{"formula": "EuPO4", "sg": "P21/c", "xc": "r²SCAN", "shear modulus [GPa]": 59.5, "Young's modulus [GPa]": 153, "Poisson ratio": 0.28, "density [g/cm³]": 5.75, "hydrostatic bulk modulus [GPa]": 115, "universal anisotropy index": 0.43, "lab value": "shear modulus = 63 GPa (monazite), Young's modulus = 162 GPa (polycrystal), bulk modulus = 127 GPa (polycrystal)"}
{"formula": "YbNi2P2", "sg": "I4/mmm", "xc": "r²SCAN", "shear modulus [GPa]": 83.7, "Young's modulus [GPa]": 210, "Poisson ratio": 0.26, "density [g/cm³]": 8.54, "hydrostatic bulk modulus [GPa]": 143, "universal anisotropy index": 0.28}
{"formula": "ZrRh2", "sg": "P6_3/mmc", "xc": "r²SCAN", "shear modulus [GPa]": 58.3, "Young's modulus [GPa]": 160, "Poisson ratio": 0.37, "density [g/cm³]": 10.3, "hydrostatic bulk modulus [GPa]": 203, "universal anisotropy index": 0.98}
{"formula": "Ba4Nb4O11", "sg": "P4/mmm", "xc": "r²SCAN", "shear modulus [GPa]": 88.7, "Young's modulus [GPa]": 225, "Poisson ratio": 0.27, "density [g/cm³]": 6.61, "hydrostatic bulk modulus [GPa]": 158, "universal anisotropy index": 0.24}
{"formula": "Sr2Co2Ge2N", "sg": "C2/m", "xc": "r²SCAN", "shear modulus [GPa]": 38.7, "Young's modulus [GPa]": 96.0, "Poisson ratio": 0.24, "density [g/cm³]": 5.72, "hydrostatic bulk modulus [GPa]": 59.1, "universal anisotropy index": 1.8}
{"formula": "HoCu2In", "sg": "Fm-3m", "xc": "r²SCAN", "shear modulus [GPa]": 45.9, "Young's modulus [GPa]": 119, "Poisson ratio": 0.30, "density [g/cm³]": 9.61, "hydrostatic bulk modulus [GPa]": 98.1, "universal anisotropy index": 0.27}
{"formula": "La2SnO2S3", "sg": "Pnma", "xc": "r²SCAN", "shear modulus [GPa]": 37.4, "Young's modulus [GPa]": 94.9, "Poisson ratio": 0.27, "density [g/cm³]": 5.24, "hydrostatic bulk modulus [GPa]": 68.4, "universal anisotropy index": 0.15, "lab value": "La2SnO2S3 (orthorhombic): density = 5.37 g/cm³ (single crystal, calculated from lattice parameters)"}
{"formula": "CeNi4Si", "sg": "Cmmm", "xc": "r²SCAN", "shear modulus [GPa]": 66.8, "Young's modulus [GPa]": 177, "Poisson ratio": 0.33, "density [g/cm³]": 8.25, "hydrostatic bulk modulus [GPa]": 168, "universal anisotropy index": 0.30}
{"formula": "MgPdIn", "sg": "I4mm", "xc": "r²SCAN", "shear modulus [GPa]": 37.3, "Young's modulus [GPa]": 98.3, "Poisson ratio": 0.32, "density [g/cm³]": 7.54, "hydrostatic bulk modulus [GPa]": 88.8, "universal anisotropy index": 2.0}
{"formula": "Ca2Pt4ZnGa3", "sg": "P-4m2", "xc": "r²SCAN", "shear modulus [GPa]": 33.8, "Young's modulus [GPa]": 92.6, "Poisson ratio": 0.37, "density [g/cm³]": 10.2, "hydrostatic bulk modulus [GPa]": 117, "universal anisotropy index": 0.36}
{"formula": "RhO2", "sg": "Pa-3", "xc": "r²SCAN", "shear modulus [GPa]": 149, "Young's modulus [GPa]": 382, "Poisson ratio": 0.28, "density [g/cm³]": 7.89, "hydrostatic bulk modulus [GPa]": 286, "universal anisotropy index": 0.03, "lab value": "RhO2 (P42/mnm): density = 7.2 g/cm³"}
{"formula": "orthorhombic PbZrO3", "xc": "r²SCAN", "shear modulus [GPa]": 69.5, "Young's modulus [GPa]": 176, "Poisson ratio": 0.27, "density [g/cm³]": 8.00, "hydrostatic bulk modulus [GPa]": 122, "universal anisotropy index": 0.11, "lab value": "density = 8.3 g/cm³, bulk modulus = 102 GPa"}
{"formula": "Na2NHSO3", "sg": "Pccn", "xc": "r²SCAN", "shear modulus [GPa]": 16.9, "Young's modulus [GPa]": 42.1, "Poisson ratio": 0.24, "density [g/cm³]": 2.39, "hydrostatic bulk modulus [GPa]": 26.8, "universal anisotropy index": 0.32}
{"formula": "Sr2Pd3Ga4Al", "sg": "P-4m2", "xc": "r²SCAN", "shear modulus [GPa]": 22.5, "Young's modulus [GPa]": 61.8, "Poisson ratio": 0.37, "density [g/cm³]": 6.60, "hydrostatic bulk modulus [GPa]": 79.3, "universal anisotropy index": 0.93}
{"formula": "monoclinic NiCo2Se4", "xc": "r²SCAN", "shear modulus [GPa]": 46.9, "Young's modulus [GPa]": 118, "Poisson ratio": 0.26, "density [g/cm³]": 7.00, "hydrostatic bulk modulus [GPa]": 76.6, "universal anisotropy index": 0.50}
{"formula": "BaSr3Au", "sg": "Pm-3m", "xc": "r²SCAN", "shear modulus [GPa]": 10.2, "Young's modulus [GPa]": 25.8, "Poisson ratio": 0.27, "density [g/cm³]": 4.05, "hydrostatic bulk modulus [GPa]": 18.6, "universal anisotropy index": 0.08}